[mTASK] In4PAsSb2 (Pmm2, orthorhombic): orientationally averaged effective hole mass (harmonic average) = 0.078 m_0
[N12-SX] Pb4MgS5 (Immm, orthorhombic): computed band-gap energy = 1.1 eV
[PBEsol] In6NP2As3 (P3m1, trigonal), +1% biaxial strain in the (0001) plane: volume per atom = 25 Å^3/atom
[LDA] filled β-cristobalite-type TaCsN2 (remark: without LO-TO splitting): highest phonon wavenumber at q = 0 (without LO–TO splitting) = 1147 cm^-1
[vdW-DF2] Hg3PbS2Te2 (R3m, rhombohedral) (remark: doubtful: differences from other cells or methods may come from unequal k-meshes, smearings or other settings; without LO-TO splitting): highest phonon wavenumber at q = 0 (without LO–TO splitting) = 193 cm^-1
[WC] ZnCs2Cl2Br2 (I4/mmm, tetragonal): B_0 = 17 GPa
[r2SCAN] CaTeF6 (C2/m, monoclinic): computed band-gap energy = 4.9 eV
[r2SCAN+SOC] Zn2Pt2AgLa (Cccm, orthorhombic), on the lattice of LaAgPt2Al2: DOS near E_F (about ±0.4 eV) = 0.461 states/eV per atom
[rev-vdW-DF2] GeSiC2 (P-6m2, hexagonal): computed band-gap energy = 1.4 eV
[r2SCAN] Ba5SSe4 (Immm), +2.4% uniaxial strain along [010]: volume per atom = 37 Å^3/atom
[mTASK] ε-InSe (P-6m2), -3% uniaxial strain along [0001]: computed band-gap energy = 1.5 eV [measured: unstrained InSe (P-6m2): band gap 1.31 eV (4 K, near-band-edge photoluminescence peak)]
[r2SCAN] Co2SnSi2 (P-3m1): DOS near E_F (about ±0.2 eV) = 0.343 states/eV per atom
[HISS] CV2 (P-3m1, trigonal), +2.4% uniaxial strain along [11-20]: computed band-gap energy = 0.0 eV [measured: unstrained VC0.5 (alloy, orthorhombic, Pbcn): band gap 0 eV (a metal, no gap)]
[MACE-MPA-0 (machine-learned potential)] BaO2 (Immm): lowest zone-centre optic mode frequency (negative when imaginary) = 150.5 cm^-1
[r2SCAN] AlGaB2N4 (R3m, rhombohedral), +0.5% biaxial strain in the (0001) plane: strain energy E_s = 0.610 meV/atom, half-trace of the in-plane stress tensor (compression negative) = 2.827 GPa
[r2SCAN] RbHS (Cmcm, orthorhombic), at 3 GPa: cell parameter a = 4.966 angstrom, b-axis lattice constant = 6.139 angstrom, unit cell dimension c = 8.489 angstrom, volumetric mass density = 3.043 g cm⁻³, average nearest-neighbour interatomic distance = 1.934 angstrom, minimum first-shell coordination distance d_min of Rb = 3.114 angstrom
[optPBE-vdW] cubic perovskite BaSiO3: Poisson's ratio (Hill) = 0.220, longitudinal wave speed c_L in a polycrystal = 7.372 km/s, polycrystalline shear wave velocity = 4.417 km/s, Debye temperature (elastic) = 649.6 K
[PBEsol] Y2CaO4 (Cmcm, orthorhombic): formation energy = -3.4 eV atom⁻¹
[r2SCAN] YTlTe2 (R3m, rhombohedral): electron band mass = 0.48 m_0
[PBEsol+U] Li5CuO4 (C2/m) (remark: doubtful): orientationally averaged effective hole mass (harmonic average) = 2.999 m_0
[r2SCAN+D3(BJ)] ZrTaS4 (Cm): volume per atom = 21 Å^3/atom
[SCAN] Ga4CO4 (I-4, tetragonal): volume per atom = 13 Å^3/atom
[PBEsol] MoZr3Hf2N6 (P-62m, hexagonal): lowest zone-centre optic mode frequency (negative when imaginary) = 148.7 cm^-1, phonon-limited basal-plane resistivity at 300 K = 62.20 μΩ·cm, e-ph resistivity at 300 K (I ∥ c) = 20.06 μΩ·cm, electron-phonon coupling strength λ = 0.489, conduction-electron mean free path at 300 K = 4.126 nm
[PBEsol] Zn4HgSTe4 (I-4, tetragonal) (remark: doubtful): mean clamped-ion dielectric constant = 9.715, directionally averaged long-wavelength refractive index = 3.117
[r2SCAN] NiCaBa (P2_1/m, monoclinic), -1% uniaxial strain along [100]: cell parameter a = 6.065 angstrom, b-axis lattice constant = 4.209 angstrom, unit cell dimension c = 8.407 angstrom, volumetric mass density = 3.713 g cm⁻³, average nearest-neighbour interatomic distance = 2.815 angstrom, minimum first-shell coordination distance d_min of Ni = 2.438 angstrom
[optB86b-vdW] CaPtSi3 (I4mm): DOS near E_F (about ±0.2 eV) = 0.282 states/eV per atom
[optB88-vdW] Sn2Ge2STe3 (R3m, rhombohedral): computed min. direct gap = 0.596 eV
[DD-PBE0] N (P6_3/mmc, hexagonal), at 1 GPa: computed min. direct gap = 13.81 eV [measured: N2 (Pa-3): optical gap 8.5 eV (film, 6 K, VUV absorption)]
[PET-OMat-S (machine-learned potential)] YLaO3 (P3m1, trigonal), -1.5% biaxial strain in the (0001) plane: strain energy E_s = 5.363 meV/atom, half-trace of the in-plane stress tensor (compression negative) = -3.832 GPa
[PBEsol] Ag2Cu2TiS4 (I-42m): orientationally averaged effective hole mass (harmonic average) = 1.037 m_0, modulus of rigidity (Hill average) = 26.89 GPa, E_VRH = 71.88 GPa, elastic tensor component C11 = 114.3 GPa, elastic tensor component C12 = 46.60 GPa
[EAM (force field)] Cu3Ta (Pm-3m, cubic): lowest zone-centre optic mode frequency (negative when imaginary) = 138.6 cm^-1
[PET-MAD-S 1.6 (machine-learned potential)] AlInPSb (Pmm2, orthorhombic): average lattice thermal conductivity at 300 K = 19.29 W/m-K, isotopically pure lattice thermal conductivity κ_pure at 300 K, averaged over x, y and z = 19.46 W/m-K